Relaxed structures from a DFT study of interstitial Mo in TiO2 (P42/mnm)

They can include metastable forms and reference structures, such as a clean host or a free molecule. Learned potentials proposed many of the starting structures, and made any amorphous part.

A periodic cell (MoO52Ti26, charge +2, net moment 2 μB), relaxed in HSE06 with forces of up to 0.12 eV/Å left:
79
Lattice="9.1927 0 -2.9531 0 4.5963 -8.8593 4.5963 9.1927 0" pbc="T T T"
Ti 6.869 6.968 -10.354
O 8.271 10.022 -10.354
O 10.168 12.91 -10.388
O 8.221 5.474 -10.27
O 10.118 8.367 -10.303
Ti 11.514 11.417 -10.309
Ti 4.904 4.519 -8.861
Mo 2.303 4.606 -8.851
O 10.594 6.032 -8.864
O 1.162 6.248 -8.852
O 3.218 7.781 -8.853
O 7.802 7.803 -8.856
Ti 4.593 9.19 -8.852
O 5.978 10.607 -8.853
O 8.024 12.146 -8.851
O 12.428 12.356 -8.863
Ti 9.232 4.628 -8.822
O 6.013 6.035 -8.845
Ti 9.201 9.165 -8.834
O 10.588 10.624 -8.835
O 0.985 3.78 -7.449
O 3.614 5.416 -7.441
O 8.312 5.494 -7.402
Ti 6.928 6.918 -7.37
O 5.511 8.319 -7.374
O 10.107 8.31 -7.374
O 3.703 10.061 -7.369
O 12.922 10.078 -7.352
Ti 11.576 11.472 -7.381
O 5.583 3.728 -7.32
Ti 11.491 6.895 -7.343
Ti 2.296 7.015 -7.338
O 8.28 10.02 -7.34
Ti 6.904 11.369 -7.349
O 3.202 3.169 -5.913
O 7.807 3.188 -5.887
Ti 4.582 4.583 -5.887
Ti 9.147 4.577 -5.901
O 5.977 6.024 -5.916
O 10.586 6.025 -5.908
O 3.214 7.802 -5.883
O 7.803 7.766 -5.892
Ti 4.63 9.148 -5.899
Ti 9.241 9.22 -5.893
O 5.997 10.586 -5.883
O 10.585 10.602 -5.911
O 10.109 3.774 -4.459
Ti 6.903 6.894 -4.465
O 12.808 10.058 -4.478
Ti 2.299 2.307 -4.43
Ti 6.819 2.317 -4.419
O 0.901 3.712 -4.431
O 5.47 3.712 -4.444
O 3.698 5.493 -4.435
O 8.282 5.48 -4.424
Ti 11.459 6.88 -4.441
O 5.501 8.298 -4.41
O 10.077 8.296 -4.398
O 8.296 10.078 -4.415
O 3.2 3.206 -2.965
O 7.802 3.166 -2.962
Ti 9.199 4.62 -2.959
O 5.982 5.99 -2.961
O 12.377 7.753 -2.953
Ti 4.628 9.208 -2.956
Ti 9.149 9.16 -2.974
Ti 8.884 0.073 -2.936
O 1.399 1.429 -2.931
O 5.964 1.435 -2.935
Ti 4.558 4.638 -2.942
O 10.587 5.987 -2.942
O 3.222 7.764 -2.927
O 7.796 7.759 -2.933
Ti 2.289 2.413 -1.501
O 5.494 3.729 -1.476
O 3.685 5.471 -1.471
Ti 6.903 6.757 -1.517
O 3.621 0.823 -1.401
O 5.59 8.381 -1.398

A periodic cell (MoO52Ti26, charge +3, net moment 1 μB), relaxed in HSE06 with forces of up to 0.17 eV/Å left:
79
Lattice="9.1927 0 -2.9531 0 4.5963 -8.8593 4.5963 9.1927 0" pbc="T T T"
Ti 6.868 6.968 -10.361
O 8.273 10.009 -10.354
O 10.164 12.911 -10.387
O 8.226 5.474 -10.269
O 10.117 8.375 -10.308
Ti 11.519 11.416 -10.302
Ti 4.899 4.498 -8.865
Mo 2.301 4.595 -8.851
O 10.589 6.045 -8.862
O 1.198 6.259 -8.858
O 3.223 7.787 -8.851
O 7.803 7.794 -8.857
Ti 4.596 9.193 -8.851
O 5.976 10.599 -8.856
O 12.437 12.351 -8.865
Ti 9.245 4.638 -8.817
O 5.994 6.03 -8.847
Ti 9.208 9.147 -8.816
O 10.591 10.621 -8.835
O 7.998 12.124 -8.848
O 1.043 3.789 -7.475
O 3.544 5.394 -7.476
O 8.309 5.488 -7.409
Ti 6.904 6.921 -7.383
O 5.514 8.319 -7.373
O 10.113 8.31 -7.371
O 3.703 10.06 -7.365
Ti 11.566 11.477 -7.387
O 5.572 3.729 -7.322
Ti 11.491 6.872 -7.319
Ti 2.279 7.076 -7.314
O 8.284 10.002 -7.338
O 12.92 10.075 -7.348
Ti 6.93 11.32 -7.341
O 3.208 3.153 -5.912
O 7.802 3.19 -5.89
Ti 4.579 4.569 -5.868
Ti 9.124 4.586 -5.918
O 5.966 6.027 -5.925
O 10.585 6.035 -5.902
O 3.224 7.798 -5.883
O 7.804 7.756 -5.897
Ti 4.628 9.153 -5.905
Ti 9.265 9.209 -5.878
O 5.993 10.588 -5.879
O 10.587 10.602 -5.908
O 5.47 3.716 -4.451
O 10.108 3.787 -4.463
Ti 6.898 6.916 -4.482
O 12.817 10.063 -4.477
Ti 2.301 2.303 -4.424
Ti 6.824 2.313 -4.412
O 0.907 3.722 -4.431
O 3.689 5.484 -4.438
O 8.276 5.481 -4.429
Ti 11.487 6.877 -4.422
O 5.507 8.307 -4.407
O 10.079 8.303 -4.388
O 8.292 10.066 -4.413
O 3.205 3.203 -2.965
O 7.799 3.169 -2.963
Ti 9.187 4.642 -2.984
O 5.971 5.991 -2.964
Ti 4.619 9.223 -2.976
Ti 9.141 9.151 -2.978
Ti 8.894 0.098 -2.935
O 1.391 1.443 -2.931
O 5.954 1.44 -2.932
Ti 4.567 4.638 -2.94
O 10.587 5.996 -2.942
O 7.802 7.747 -2.938
O 3.228 7.763 -2.92
O 12.395 7.759 -2.95
Ti 2.268 2.468 -1.507
O 5.494 3.732 -1.479
O 3.683 5.47 -1.47
Ti 6.92 6.712 -1.537
O 3.555 0.806 -1.37
O 5.654 8.396 -1.372

A periodic cell (MoO52Ti26, charge +6), relaxed in DD-RSH-CAM:
79
Lattice="9.1927 0 -2.9531 0 4.5963 -8.8593 4.5963 9.1927 0" pbc="T T T"
Ti 6.821 7.134 -10.369
O 10.047 8.416 -10.358
Ti 11.44 11.243 -10.363
O 8.219 10.104 -10.337
O 10.253 12.938 -10.341
O 8.106 5.338 -10.213
Ti 6.476 4.487 -8.89
Ti 9.481 4.723 -8.878
Mo 2.69 4.803 -8.866
O 10.58 6.15 -8.886
O 5.966 6.224 -8.868
O 3.147 7.86 -8.876
O 7.814 7.85 -8.873
Ti 4.581 9.237 -8.872
O 5.934 10.632 -8.852
O 12.361 12.32 -8.874
O 1.339 6.095 -8.846
Ti 9.153 9.204 -8.813
O 10.576 10.574 -8.834
O 7.791 12.298 -8.846
O 1.084 3.899 -7.517
O 8.126 5.404 -7.53
O 3.492 5.474 -7.461
O 5.69 3.772 -7.394
Ti 6.874 7.074 -7.372
O 5.508 8.387 -7.373
O 10.082 8.362 -7.366
O 3.679 10.053 -7.366
O 8.256 10.076 -7.353
Ti 11.533 6.947 -7.299
Ti 2.236 7.277 -7.316
O 12.931 10.07 -7.322
Ti 6.85 11.316 -7.305
Ti 11.532 11.308 -7.318
Ti 8.993 4.559 -6.031
O 10.562 6.072 -5.953
O 7.803 3.146 -5.896
O 3.215 3.165 -5.942
Ti 4.72 4.554 -5.9
O 5.963 6.087 -5.944
O 7.8 7.819 -5.896
O 3.213 7.865 -5.884
Ti 4.623 9.181 -5.851
Ti 9.227 9.194 -5.893
O 10.568 10.604 -5.875
O 5.964 10.65 -5.863
Ti 2.433 2.292 -4.45
O 5.48 3.75 -4.467
O 10.007 3.824 -4.468
O 3.706 5.504 -4.499
O 8.215 5.524 -4.479
Ti 11.457 6.839 -4.506
Ti 6.889 6.959 -4.477
Ti 6.858 2.258 -4.372
O 0.894 3.806 -4.446
O 10.075 8.324 -4.387
O 5.519 8.366 -4.388
O 12.849 10.046 -4.407
O 8.302 10.09 -4.375
O 7.783 3.217 -2.981
O 3.186 3.26 -2.978
Ti 4.516 4.711 -3.012
Ti 9.042 4.738 -3.012
O 10.519 6.004 -2.981
O 5.927 6.066 -2.983
O 12.393 7.683 -2.958
Ti 9.228 9.089 -2.967
O 1.383 1.518 -2.931
O 5.967 1.468 -2.919
O 3.217 7.766 -2.916
O 7.805 7.771 -2.917
Ti 13.439 9.111 -2.897
Ti 4.743 9.307 -2.893
Ti 2.162 2.666 -1.566
Ti 6.807 6.76 -1.555
O 5.484 3.808 -1.504
O 3.65 5.479 -1.495
O 3.494 0.873 -1.405
O 5.691 8.485 -1.315

A periodic cell (MoO52Ti26, charge +5, net moment 1 μB), relaxed in DD-RSH-CAM with forces of up to 0.19 eV/Å left:
79
Lattice="9.1927 0 -2.9531 0 4.5963 -8.8593 4.5963 9.1927 0" pbc="T T T"
Ti 6.806 7.16 -10.385
O 10.027 8.37 -10.363
Ti 11.458 11.268 -10.398
O 8.215 10.087 -10.336
O 8.108 5.352 -10.166
O 10.177 13.065 -10.171
Ti 6.857 4.615 -8.895
Ti 9.588 4.632 -8.86
O 10.605 6.091 -8.875
O 5.842 6.183 -8.863
O 3.155 7.804 -8.889
O 7.754 7.818 -8.863
Ti 4.523 9.248 -8.888
Ti 9.12 9.223 -8.857
O 5.93 10.592 -8.851
O 10.53 10.595 -8.861
O 12.403 12.249 -8.856
O 7.668 12.378 -8.858
Mo 4.124 4.723 -8.849
O 1.367 6.065 -8.836
O 5.574 3.885 -7.556
O 8.11 5.358 -7.55
O 0.892 3.731 -7.417
Ti 11.524 6.997 -7.371
Ti 2.171 7.108 -7.447
O 10.06 8.345 -7.392
O 5.462 8.367 -7.372
O 12.847 10.044 -7.352
O 3.637 10.053 -7.39
O 8.25 10.077 -7.377
O 3.614 5.461 -7.307
Ti 6.829 7.126 -7.312
Ti 11.488 11.268 -7.348
Ti 6.827 11.406 -7.317
O 10.536 6.054 -5.955
O 3.17 3.161 -5.92
O 7.732 3.175 -5.935
Ti 9.043 4.553 -5.945
O 5.975 6.061 -5.926
O 3.178 7.835 -5.918
O 7.777 7.816 -5.896
Ti 4.583 9.155 -5.854
Ti 9.177 9.177 -5.946
O 5.953 10.617 -5.876
O 10.532 10.618 -5.892
Ti 4.721 4.652 -5.835
O 9.981 3.745 -4.466
O 3.699 5.508 -4.471
O 8.231 5.508 -4.472
Ti 11.405 6.868 -4.532
Ti 2.383 2.305 -4.441
Ti 6.867 2.267 -4.418
O 5.459 3.732 -4.427
O 0.91 3.752 -4.386
O 5.467 8.331 -4.412
O 10.059 8.318 -4.428
O 8.3 10.086 -4.396
O 12.846 10.087 -4.401
Ti 6.874 6.942 -4.346
O 7.752 3.217 -2.973
Ti 4.437 4.61 -2.981
Ti 9.059 4.713 -2.98
O 5.942 6.046 -2.964
O 10.495 6.021 -2.974
Ti 9.231 9.209 -3.031
O 1.356 1.424 -2.941
O 5.969 1.456 -2.934
O 3.149 3.209 -2.944
O 3.155 7.787 -2.941
O 7.776 7.774 -2.92
O 12.317 7.761 -2.924
Ti 13.609 9.087 -2.95
Ti 4.653 9.235 -2.895
O 3.606 0.85 -1.545
Ti 2.065 2.401 -1.47
O 5.445 3.787 -1.502
O 3.631 5.498 -1.481
Ti 6.769 6.843 -1.487
O 5.405 8.309 -1.432

A periodic cell (MoO52Ti26, charge +4), relaxed in DD-RSH-CAM with forces of up to 0.12 eV/Å left:
79
Lattice="9.1927 0 -2.9531 0 4.5963 -8.8593 4.5963 9.1927 0" pbc="T T T"
Ti 6.849 7.125 -10.391
O 10.033 8.363 -10.358
Ti 11.473 11.294 -10.401
O 8.231 10.096 -10.339
O 8.074 5.376 -10.186
O 10.17 12.973 -10.245
Ti 6.716 4.591 -8.876
Ti 9.482 4.641 -8.865
Mo 4.282 4.782 -8.856
O 10.571 6.074 -8.87
O 5.809 6.239 -8.863
O 3.153 7.793 -8.882
O 7.763 7.818 -8.861
Ti 4.557 9.235 -8.886
Ti 9.134 9.232 -8.86
O 10.552 10.579 -8.865
O 12.4 12.26 -8.86
O 7.68 12.408 -8.853
O 1.331 6.077 -8.841
O 5.947 10.604 -8.848
O 5.574 3.791 -7.484
O 8.075 5.38 -7.528
O 0.874 3.748 -7.403
Ti 11.506 6.979 -7.388
Ti 2.175 7.07 -7.441
O 10.06 8.344 -7.389
O 5.477 8.372 -7.365
O 12.853 10.044 -7.356
O 3.651 10.052 -7.397
O 8.256 10.088 -7.377
Ti 11.499 11.291 -7.351
O 3.633 5.474 -7.313
Ti 6.868 7.103 -7.299
Ti 6.859 11.467 -7.35
O 3.179 3.179 -5.909
O 7.744 3.163 -5.923
Ti 9.043 4.56 -5.947
O 10.529 6.046 -5.947
O 5.968 6.056 -5.923
O 3.168 7.826 -5.917
O 7.776 7.82 -5.892
Ti 4.599 9.173 -5.869
Ti 9.171 9.188 -5.944
O 5.957 10.632 -5.886
O 10.545 10.602 -5.89
Ti 4.67 4.633 -5.831
O 9.987 3.744 -4.47
O 3.691 5.502 -4.463
O 8.231 5.504 -4.46
Ti 11.413 6.875 -4.528
Ti 2.352 2.297 -4.439
Ti 6.845 2.268 -4.417
O 5.462 3.728 -4.424
O 0.884 3.759 -4.405
O 5.467 8.328 -4.415
O 10.06 8.317 -4.436
O 8.29 10.088 -4.405
O 12.84 10.083 -4.408
Ti 6.835 6.898 -4.347
O 7.756 3.221 -2.973
Ti 4.46 4.607 -2.961
Ti 9.081 4.709 -2.975
O 10.517 6.005 -2.98
O 5.944 6.052 -2.95
O 3.157 7.778 -2.952
Ti 9.202 9.184 -3.032
O 1.35 1.425 -2.947
O 5.968 1.453 -2.932
O 3.142 3.211 -2.947
O 7.773 7.784 -2.932
O 12.332 7.756 -2.941
Ti 13.606 9.12 -2.941
Ti 4.639 9.219 -2.899
O 3.622 0.861 -1.546
Ti 2.077 2.394 -1.473
O 5.462 3.786 -1.506
O 3.639 5.49 -1.476
Ti 6.814 6.904 -1.449
O 5.408 8.318 -1.433

A periodic cell (MoO52Ti26, charge +1, net moment 1 μB), relaxed in DD-RSH-CAM with forces of up to 0.18 eV/Å left:
79
Lattice="9.1927 0 -2.9531 0 4.5963 -8.8593 4.5963 9.1927 0" pbc="T T T"
O 8.281 10.022 -10.358
O 10.175 12.901 -10.389
O 8.216 5.484 -10.267
Ti 6.869 6.977 -10.34
O 10.105 8.368 -10.3
Ti 11.519 11.409 -10.322
Ti 4.93 4.509 -8.859
O 1.132 6.28 -8.859
O 3.215 7.766 -8.856
O 7.794 7.8 -8.851
Ti 4.593 9.189 -8.853
Ti 9.19 9.191 -8.855
O 5.981 10.62 -8.852
O 8.049 12.118 -8.852
O 12.424 12.353 -8.864
Mo 2.303 4.613 -8.849
Ti 9.216 4.607 -8.813
O 6.025 6.03 -8.843
O 10.59 6.022 -8.85
O 10.604 10.625 -8.837
O 0.957 3.796 -7.45
O 3.65 5.4 -7.446
O 8.307 5.493 -7.392
Ti 2.273 6.94 -7.381
Ti 6.943 6.918 -7.353
Ti 11.499 6.925 -7.39
O 5.504 8.314 -7.379
O 10.103 8.309 -7.375
O 3.71 10.061 -7.372
O 12.919 10.073 -7.362
Ti 6.919 11.437 -7.37
Ti 11.575 11.453 -7.365
O 5.585 3.722 -7.319
O 8.291 10.02 -7.342
O 3.203 3.177 -5.903
O 7.803 3.185 -5.888
Ti 4.588 4.6 -5.885
Ti 9.177 4.593 -5.879
O 5.983 6.021 -5.915
O 10.593 6.028 -5.91
O 3.207 7.792 -5.885
O 7.797 7.765 -5.889
Ti 4.645 9.153 -5.905
Ti 9.212 9.202 -5.915
O 6.004 10.591 -5.882
O 10.587 10.605 -5.91
O 10.1 3.775 -4.459
Ti 11.447 6.878 -4.451
O 12.805 10.065 -4.479
Ti 2.299 2.302 -4.426
Ti 6.818 2.336 -4.435
O 0.89 3.714 -4.428
O 5.471 3.717 -4.436
O 3.706 5.492 -4.435
O 8.286 5.483 -4.423
Ti 6.894 6.865 -4.416
O 5.492 8.298 -4.41
O 10.083 8.296 -4.407
O 8.306 10.075 -4.416
O 3.192 3.199 -2.967
O 7.786 3.166 -2.96
O 5.99 5.997 -2.958
O 12.367 7.76 -2.954
Ti 4.615 9.191 -2.959
Ti 9.171 9.182 -2.984
Ti 8.866 0.088 -2.937
O 1.396 1.418 -2.946
O 5.969 1.436 -2.933
Ti 4.542 4.63 -2.94
Ti 9.208 4.597 -2.941
O 10.596 5.991 -2.947
O 3.215 7.768 -2.928
O 7.798 7.767 -2.943
Ti 2.272 2.347 -1.477
O 5.486 3.727 -1.474
O 3.692 5.474 -1.467
Ti 6.919 6.831 -1.474
O 3.651 0.803 -1.399
O 5.56 8.395 -1.396

A periodic cell (MoO52Ti26), relaxed in DD-RSH-CAM with forces of up to 0.14 eV/Å left:
79
Lattice="9.1927 0 -2.9531 0 4.5963 -8.8593 4.5963 9.1927 0" pbc="T T T"
O 8.31 10.006 -10.36
O 10.195 12.927 -10.399
O 8.213 5.501 -10.278
Ti 6.877 6.985 -10.329
O 10.115 8.329 -10.32
Ti 11.519 11.401 -10.321
Mo 2.288 4.405 -8.852
Ti 4.932 4.543 -8.866
O 10.589 6.026 -8.859
O 1.237 6.151 -8.858
O 3.205 7.748 -8.859
O 7.796 7.809 -8.85
Ti 4.639 9.212 -8.854
O 5.996 10.518 -8.85
O 8.196 12.084 -8.852
O 12.412 12.367 -8.861
Ti 9.197 4.605 -8.816
O 6.021 6.052 -8.845
Ti 9.151 9.214 -8.849
O 10.61 10.616 -8.847
O 3.618 5.366 -7.467
Ti 6.915 11.551 -7.467
O 0.909 3.808 -7.396
O 8.299 5.499 -7.376
Ti 11.469 6.92 -7.408
Ti 2.295 7.004 -7.374
O 5.497 8.31 -7.362
O 10.109 8.301 -7.374
O 3.705 10.062 -7.376
O 12.899 10.078 -7.369
Ti 11.56 11.462 -7.36
O 5.6 3.746 -7.318
Ti 6.935 6.913 -7.305
O 8.312 10.007 -7.342
O 3.215 3.19 -5.868
O 7.804 3.183 -5.888
Ti 4.571 4.589 -5.887
Ti 9.176 4.582 -5.886
O 5.974 6.031 -5.917
O 10.586 6.014 -5.898
O 3.191 7.774 -5.905
O 7.802 7.777 -5.89
Ti 4.696 9.214 -5.899
Ti 9.186 9.2 -5.929
O 5.976 10.601 -5.86
O 10.586 10.617 -5.91
Ti 2.3 2.291 -4.47
O 10.104 3.741 -4.453
Ti 11.446 6.882 -4.458
O 12.796 10.083 -4.465
Ti 6.808 2.325 -4.42
O 0.888 3.72 -4.42
O 5.472 3.727 -4.44
O 3.691 5.49 -4.434
O 8.287 5.475 -4.423
Ti 6.88 6.857 -4.352
O 5.481 8.306 -4.415
O 10.094 8.3 -4.398
O 8.306 10.081 -4.423
O 7.792 3.174 -2.96
O 5.96 6.007 -2.983
O 7.811 7.782 -2.979
O 12.381 7.754 -2.954
Ti 4.589 9.191 -2.96
Ti 9.172 9.166 -2.986
Ti 8.886 0.077 -2.937
O 1.396 1.421 -2.934
O 5.961 1.449 -2.934
O 3.191 3.188 -2.947
Ti 9.181 4.611 -2.925
Ti 4.574 4.674 -2.941
O 10.598 5.988 -2.945
O 3.202 7.767 -2.933
Ti 2.283 2.384 -1.528
O 5.482 3.722 -1.486
O 3.688 5.474 -1.469
O 3.625 0.768 -1.381
Ti 6.914 6.951 -1.373
O 5.508 8.401 -1.448

A periodic cell (MoO52Ti26, charge +4, net moment 2 μB), relaxed in DD-RSH-CAM with forces of up to 0.13 eV/Å left:
79
Lattice="9.1927 0 -2.9531 0 4.5963 -8.8593 4.5963 9.1927 0" pbc="T T T"
Ti 6.807 7.141 -10.389
Ti 11.464 11.289 -10.405
O 10.039 8.364 -10.347
O 8.221 10.08 -10.344
O 8.095 5.352 -10.171
O 10.201 13.051 -10.25
Mo 4.241 4.646 -8.854
Ti 6.853 4.607 -8.864
Ti 9.561 4.635 -8.864
O 10.574 6.098 -8.855
O 5.83 6.172 -8.868
O 3.148 7.809 -8.887
O 7.744 7.817 -8.865
Ti 9.142 9.217 -8.869
Ti 4.514 9.257 -8.906
O 5.93 10.601 -8.855
O 10.53 10.608 -8.86
O 12.414 12.244 -8.857
O 7.705 12.358 -8.863
O 1.328 6.076 -8.838
O 8.091 5.363 -7.551
O 5.611 3.862 -7.467
O 0.897 3.742 -7.415
Ti 2.241 7.025 -7.447
Ti 11.498 6.998 -7.368
O 5.464 8.366 -7.376
O 10.061 8.355 -7.386
O 12.843 10.042 -7.357
O 3.637 10.053 -7.393
O 8.242 10.076 -7.375
O 3.579 5.526 -7.291
Ti 6.839 7.12 -7.312
Ti 11.493 11.282 -7.336
Ti 6.841 11.405 -7.326
O 3.162 3.178 -5.925
O 7.748 3.156 -5.923
Ti 9.077 4.542 -5.902
Ti 4.659 4.691 -5.878
O 5.964 6.075 -5.923
O 10.524 6.057 -5.943
O 3.169 7.841 -5.906
O 7.777 7.813 -5.898
Ti 4.586 9.146 -5.858
Ti 9.172 9.183 -5.92
O 5.95 10.622 -5.888
O 10.536 10.612 -5.889
O 9.995 3.74 -4.469
O 3.68 5.524 -4.461
O 8.236 5.496 -4.456
Ti 11.394 6.903 -4.518
Ti 2.36 2.314 -4.443
Ti 6.836 2.298 -4.416
O 5.447 3.743 -4.439
O 0.905 3.756 -4.399
Ti 6.876 6.908 -4.359
O 5.469 8.329 -4.413
O 10.043 8.331 -4.423
O 8.281 10.098 -4.41
O 12.838 10.082 -4.402
O 1.333 1.434 -2.961
O 3.141 3.222 -2.961
O 7.753 3.213 -2.967
Ti 4.444 4.602 -3.001
Ti 9.114 4.659 -2.962
O 5.947 6.046 -2.962
O 10.508 6.013 -2.974
Ti 13.619 9.111 -2.954
Ti 9.18 9.238 -2.983
O 5.953 1.474 -2.938
O 3.148 7.794 -2.939
O 7.77 7.777 -2.925
O 12.332 7.752 -2.935
Ti 4.642 9.229 -2.894
O 3.556 0.912 -1.576
Ti 2.134 2.316 -1.47
O 5.446 3.785 -1.503
O 3.63 5.5 -1.487
Ti 6.792 6.842 -1.487
O 5.415 8.316 -1.435

A periodic cell (MoO52Ti26, charge +2), relaxed in DD-RSH-CAM with forces of up to 0.17 eV/Å left:
79
Lattice="9.1927 0 -2.9531 0 4.5963 -8.8593 4.5963 9.1927 0" pbc="T T T"
O 8.28 10.014 -10.359
O 10.168 12.902 -10.388
O 8.225 5.482 -10.269
Ti 6.864 6.977 -10.35
O 10.108 8.376 -10.299
Ti 11.524 11.408 -10.316
Ti 4.928 4.497 -8.86
O 10.589 6.029 -8.853
O 1.151 6.301 -8.858
O 3.212 7.774 -8.855
O 7.792 7.797 -8.853
Ti 4.591 9.187 -8.851
O 5.984 10.609 -8.853
O 8.031 12.1 -8.853
O 12.429 12.353 -8.866
Mo 2.307 4.612 -8.847
Ti 9.212 4.627 -8.798
O 6.013 6.022 -8.845
Ti 9.198 9.172 -8.841
O 10.606 10.624 -8.837
O 1.008 3.805 -7.485
O 3.601 5.391 -7.473
O 8.309 5.49 -7.398
Ti 6.924 6.928 -7.365
Ti 11.503 6.915 -7.371
Ti 2.259 6.975 -7.367
O 5.502 8.312 -7.378
O 10.105 8.309 -7.373
O 3.713 10.062 -7.37
O 12.923 10.071 -7.353
Ti 6.928 11.397 -7.366
Ti 11.571 11.459 -7.369
O 5.577 3.721 -7.319
O 8.291 10.014 -7.339
O 3.205 3.17 -5.906
O 7.801 3.187 -5.888
Ti 4.589 4.583 -5.867
Ti 9.163 4.592 -5.886
O 5.977 6.022 -5.919
O 10.595 6.034 -5.908
O 3.208 7.797 -5.887
O 7.793 7.758 -5.891
Ti 4.636 9.148 -5.907
Ti 9.224 9.204 -5.908
O 6.006 10.589 -5.883
O 10.589 10.603 -5.909
O 10.101 3.783 -4.463
O 12.813 10.067 -4.479
Ti 2.299 2.304 -4.429
Ti 6.821 2.329 -4.429
O 0.894 3.718 -4.43
O 5.469 3.718 -4.443
O 3.703 5.491 -4.437
O 8.284 5.484 -4.424
Ti 6.89 6.873 -4.435
Ti 11.464 6.872 -4.446
O 5.494 8.3 -4.407
O 10.079 8.3 -4.401
O 8.304 10.069 -4.413
O 3.19 3.202 -2.965
O 7.785 3.167 -2.96
Ti 9.204 4.615 -2.952
O 5.986 5.993 -2.956
O 12.378 7.766 -2.953
Ti 4.618 9.208 -2.973
Ti 9.168 9.162 -2.996
Ti 8.866 0.097 -2.939
O 1.394 1.426 -2.941
O 5.963 1.435 -2.932
Ti 4.549 4.635 -2.935
O 10.598 5.993 -2.946
O 3.223 7.769 -2.924
O 7.8 7.76 -2.941
Ti 2.261 2.386 -1.487
O 5.483 3.726 -1.476
O 3.693 5.476 -1.468
Ti 6.933 6.792 -1.491
O 3.599 0.796 -1.365
O 5.612 8.407 -1.365

A periodic cell (MoO52Ti26, charge +2, net moment 2 μB), relaxed in DD-RSH-CAM with forces of up to 0.15 eV/Å left:
79
Lattice="9.1927 0 -2.9531 0 4.5963 -8.8593 4.5963 9.1927 0" pbc="T T T"
Ti 6.873 6.963 -10.357
O 8.278 10.021 -10.354
O 10.156 12.909 -10.379
O 8.234 5.477 -10.28
O 10.112 8.366 -10.304
Ti 11.511 11.423 -10.305
Ti 4.892 4.537 -8.859
Mo 2.302 4.599 -8.852
O 10.599 6.037 -8.864
O 1.187 6.256 -8.853
O 3.21 7.79 -8.853
O 7.796 7.802 -8.855
Ti 4.595 9.192 -8.852
O 5.988 10.598 -8.852
O 8.009 12.131 -8.851
O 12.421 12.358 -8.863
Ti 9.232 4.631 -8.83
O 6.02 6.035 -8.847
Ti 9.204 9.161 -8.829
O 10.594 10.618 -8.836
O 0.98 3.773 -7.445
O 3.616 5.421 -7.439
O 8.317 5.493 -7.403
Ti 6.922 6.923 -7.367
O 5.504 8.319 -7.372
O 10.103 8.31 -7.372
O 3.707 10.063 -7.368
O 12.925 10.079 -7.352
Ti 11.566 11.475 -7.381
O 5.571 3.728 -7.327
Ti 11.496 6.892 -7.343
Ti 2.288 7.031 -7.336
O 8.288 10.016 -7.338
Ti 6.915 11.355 -7.347
O 3.197 3.163 -5.913
O 7.799 3.187 -5.89
Ti 4.58 4.58 -5.89
Ti 9.145 4.584 -5.912
O 5.98 6.024 -5.917
O 10.593 6.025 -5.907
O 3.208 7.805 -5.883
O 7.797 7.766 -5.892
Ti 4.624 9.158 -5.895
Ti 9.243 9.211 -5.883
O 6.004 10.582 -5.881
O 10.592 10.603 -5.909
O 10.101 3.774 -4.461
Ti 6.896 6.897 -4.462
O 12.819 10.061 -4.47
Ti 2.299 2.305 -4.428
Ti 6.826 2.315 -4.418
O 0.896 3.715 -4.435
O 5.466 3.712 -4.446
O 3.703 5.49 -4.437
O 8.287 5.481 -4.427
Ti 11.466 6.874 -4.44
O 5.495 8.3 -4.408
O 10.073 8.296 -4.397
O 8.301 10.075 -4.412
O 3.193 3.21 -2.965
O 7.796 3.172 -2.962
Ti 9.192 4.625 -2.965
O 5.99 5.986 -2.962
O 12.369 7.755 -2.951
Ti 4.626 9.212 -2.953
Ti 9.151 9.157 -2.968
Ti 8.897 0.057 -2.939
O 1.403 1.435 -2.931
O 5.97 1.433 -2.936
Ti 4.569 4.632 -2.947
O 10.593 5.988 -2.942
O 3.217 7.766 -2.927
O 7.791 7.753 -2.934
Ti 2.28 2.432 -1.504
O 5.49 3.728 -1.477
O 3.692 5.471 -1.473
Ti 6.912 6.75 -1.513
O 3.622 0.827 -1.404
O 5.582 8.373 -1.403
